Computed values

## monoclinic PS3Zn (space group #12), isolated sheet, 2 layers
PBEsol+D3 results
theoretical E_gap: 2.10 eV
experimental value: bulk PS3Zn (C2/m): band gap = 3.5 eV

## MgCdZn2O4 (space group Pm), neutral Mg interstitial, 32-atom cell
PBEsol results
maximum host-atom displacement: 1.149 Å

## hexagonal diamond Si (space group #194), neutral H_i, 36-atom cell, from the pure elements
PBEsol results
E_f: 1.42 eV

## WMoS4 (space group P-6m2), Sb substituting for W, 1 in 4
PBE+D3(BJ) results
unit-cell edge length a: 3.235 Å
unit-cell edge length c: 11.95 Å
mean dopant-site bond length (CN = 6): 2.530 Å
ΔV_atom/V_atom: 4.045 %

## alpha-AlF3, Cd_Al, 1 in 8
r²SCAN results
total magnetization of the cell: 1 Bohr magnetons
maximum local spin moment: 0.184 Bohr magnetons

## tetragonal ordered Cd0.5Zn0.5O (space group #115), neutral F_i, 32-atom cell, from the pure elements
SCAN results
remark: doubtful: it includes the strain energy of another functional's geometry
E_f: -0.66 eV

## trigonal CaMn2P2 (space group #164)
PBE results
density of states within about 0.2 eV of the Fermi energy: 0.622 states/eV per atom
spin polarization near EF: 18.01 %
maximum local spin moment: 1.828 Bohr magnetons

## Pb4SnSe5 (space group I4/mmm), (100) surface, 4.3 Å film
LDA results
theoretical direct gap Eg,dir: 1.315 eV

## CuO, (101) thin film, about 8 Å thick, with Se for the outermost O
PBE+U results
remark: doubtful: the cells may be in different spin or electronic states, so their differences needn't come from the stated change
magnetic moment: 0.00 μB per atom

## tetragonal ordered Sr1.5Ca0.5HgSn (space group #115)
BLYP results
G_VRH: 22.55 GPa
isotropic Young's modulus in the Voigt–Reuss–Hill (VRH) scheme: 54.89 GPa
highest Γ-point phonon frequency of the simulation cell: 140.6 1/cm
energy relative to the composition-weighted average of Sr2HgSn and Ca2HgSn in their Fm-3m forms: 7.747 meV/atom
isotropic Poisson ratio (VRH): 0.217
isotropic aggregate VP: 3.280 km/s

## monoclinic Cu5Zn2(001) slab (space group #12), 17.5 Å film
PBEsol results
surface energy: 1.78 J/m2

## L12 NbZn3, neutral V_Nb, 32-atom cell, Zn-rich
PBEsol results
E_f: 1.54 eV

## coloradoite (HgTe), (110) surface, 9.2 Å film
HSE06 results
ionization potential: 5.37 eV
experimental value: HgTe (F-43m): ionisation energy = 5.5 eV (photoelectric threshold)

## monoclinic ordered CdSe0.25Te0.75(010) slab (space group #8), 6.9 Å film
HSE06@PBE results
theoretical E_gap: 2.32 eV

## wurtzite InSb(11-20) slab (space group #186), 11.4 Å film
LDA results
ionization potential: 4.88 eV
experimental value: InSb (F-43m): ionisation energy = 4.8 eV (photoemission threshold)

## orthorhombic B4RuZn (space group #25)
PBE results
theoretical E_gap: 0.00 eV